Ga2SSe2 (Cm) by HSE12s => calculated VBM–CBM gap 1.67 eV
nickel orthosilicate spinel by PBEsol => GH 91.05 GPa, Hill-averaged Young's modulus 240.4 GPa, elastic tensor component C11 360.6 GPa, elastic tensor component C12 154.2 GPa, elastic tensor component C44 83.74 GPa, maximum local spin moment 1.552 μB; vs observed: shear modulus 106 GPa (spinel, single crystal, 298 K), C11 366 GPa (spinel, single crystal, 298 K), C12 155 GPa (spinel, single crystal, 298 K), C44 106 GPa (spinel, single crystal, 298 K); Ni2SiO4 (Pnma): ordered moment 2.08 μB (for Ni, the larger of two sites' moments, at 2 K, by neutron diffraction, on a powder)
CuGeNO(0 1 0) surface (Pmc21), 20.2 Å thick film by rev-vdW-DF2 => electron affinity (EA) 5.02 eV
SrCa5Zn4 (P4/mmm) by r2SCAN+rVV10 => electronic DOS in a window of about ±0.2 eV centered on the Fermi energy 0.779 states/eV per atom